Calculated properties

Calculations on Ba₂AgC [R-3m] with r²SCAN yield an average volume per atom of 39 Å³/atom.

Calculations on manganese dioxide (MnO₂) [Pa-3] with r2SCAN+U yield an average volume per atom of 9 Å³/atom. As measured, MnO2 (P42/mnm) has a volume of 9.25 Å³/atom (diffraction).

Calculations on Hf₈C₂N₃ [C2/m] with r²SCAN yield a shear modulus μ of 111 GPa and a Young's modulus E of 282 GPa.

Calculations on BaYNiO₄ [C2/m] with r2SCAN+U (remark: the magnetic order is undecided) yield a magnetic moment of 0.1 Bohr magnetons per atom.

With r²SCAN, we obtain for HfNi2N [P2/c] (remark: the magnetic order is undecided) a maximum local magnetic moment of 0.80 Bohr magnetons, a saturation magnetization of 0.28 T, an absolute spin polarisation at the Fermi level of 58 % and an energy advantage of parallel spin alignment over the best alternative arrangement of 0.0 meV per magnetic atom.

With r²SCAN, we obtain for YW4B [Cm] an average volume per atom of 16 Å³/atom.

With r²SCAN, we obtain for HfTiSiO₆ [P2₁2₁2] an average volume per atom of 10 Å³/atom.

Calculations on In2Zr3TiS8 [R-3m] with r²SCAN yield a maximum local magnetic moment of 0.72 Bohr magnetons, a saturation magnetization of 0.00 T, an absolute spin polarisation at the Fermi level of 0.00 % and an energy advantage of parallel spin alignment over the best alternative arrangement of -12 meV per magnetic atom.

With r2SCAN+U, we obtain for CoSc₂ZrO₆ [Ibca] an average volume per atom of 12 Å³/atom.

Calculations on pyrite-type NiS2 [Pa-3] with HSE yield a calculated smallest valence-to-conduction band separation at the same k-point of 2.49 eV.

With r²SCAN, we obtain for a (11-1) slab of Si₃B₂₂C₄ [Cm] (remark: may be polar) a surface energy γ of 2.7 J/m2.

Calculations on Ni₂Te₃O₈ [C2/c] with r2SCAN+U yield a calculated VBM–CBM gap of 3.5 eV.

Calculations on Mg₂SbN₃ [Ccc2] (ISPIN = 1) with r²SCAN yield an average volume per atom of 17 Å³/atom.

With r²SCAN, we obtain for Na₂CuNiF₆ [P2₁/c] a magnetic moment of 0.0 Bohr magnetons per atom.

Calculations on fcc gadolinium with r²SCAN yield a mass density of 7.50 g/cm^3, a cohesive energy of 3.96 eV atom⁻¹ and a total density of states (TDOS) at E_F of 0.961 per eV per atom. In experiments on Gd (P63/mmc), the density is 7.87 g/cm³ (at STP) and the cohesive energy is 397.5 kJ/mol (atomisation enthalpy).

With r2SCAN+rVV10, we obtain for BaZnSi₃ [Pnma] an average volume per atom of 21 Å³/atom.

With r²SCAN, we obtain for cubic cadmium sulfide [F-43m] a shear modulus μ of 17 GPa and a Young's modulus E of 47 GPa. Measurements on CdS (P63mc) find a Young's modulus of 45 GPa. Measurements on CdS (hexagonal, P63mc) find a shear modulus of 15 GPa (293 K, polycrystal average from single-crystal data).

With r²SCAN, we obtain for Mg₂TaO₄ [Imm2] (ISPIN = 1) a calculated smallest valence-to-conduction band separation at the same k-point of 1.19 eV.

Calculations on Ba2NiAlN3 [Pbca] with r²SCAN yield a formation energy per atom of -0.9 eV atom⁻¹.

With r²SCAN, we obtain for Ba₂Ge₂Bi [P2₁/m] a mass density of 5.61 g/cm^3, an E_compound − E_competing phases of 95 meV/atom and a cohesive energy of 3.54 eV atom⁻¹.

With r²SCAN, we obtain for Fe₆ZnGa₂ [Fmmm] a maximum local magnetic moment of 2.68 Bohr magnetons, a saturation magnetization of 1.57 T, an absolute spin polarisation at the Fermi level of 43 % and an energy advantage of parallel spin alignment over the best alternative arrangement of 71 meV per magnetic atom.

With r2SCAN+rVV10, we obtain for MnScTi4Se12 [P-31m] a formation energy per atom of -1.2 eV atom⁻¹.

Calculations on lanthanum dihydride (LaH₂) [Pnma] with r²SCAN yield a mass density of 5.61 g/cm^3, an E_compound − E_competing phases of 155 meV/atom, a cohesive energy of 3.45 eV atom⁻¹ and a total density of states (TDOS) at E_F of 0.54 per eV per atom. As measured, LaH2 (fcc, Fm-3m) has a density of 5.14 g/cm³.

With r2SCAN+rVV10, we obtain for Ge₃Se₇ [C222₁] an average volume per atom of 28 Å³/atom.

With r2SCAN+rVV10, we obtain for silver sulfide (Ag₂S) [Cmcm] (ISPIN = 1) an average volume per atom of 19 Å³/atom. In experiments on Ag2S (P21/c), the volume is 18.93 Å³/atom (diffraction).

Calculations on Bi₂As₂Se₃ [R-3m] with r2SCAN+D4 yield a shear modulus μ of 23 GPa and a Young's modulus E of 57 GPa.

Calculations on Pd₃Al₂S₆ [Im-3m] with HSE06 with spin-orbit coupling yield a difference between the direct and fundamental band gaps (HSE06+SOC) of 0.19 eV and a decrease in the HSE06 bandgap on including SOC of 0.01 eV.

Calculations on Pt₃Ge₂ [Pnma] with r²SCAN yield an average volume per atom of 17 Å³/atom.

Calculations on GaNb₃N₆ [Cm] with r²SCAN yield a calculated smallest valence-to-conduction band separation at the same k-point of 1.26 eV.

Calculations on a (301) slab of Fe₂RhPd [I4/mmm] with r²SCAN yield a surface energy γ of 2.0 J/m2.

With r²SCAN, we obtain for SrNbWO6 [P21/c] a calculated smallest valence-to-conduction band separation at the same k-point of 0.88 eV.

With r²SCAN, we obtain for NiAs-type CrTe [P63/mmc] a mass density of 6.28 g/cm^3, a cohesive energy of 3.25 eV atom⁻¹ and a total density of states (TDOS) at E_F of 0.375 per eV per atom.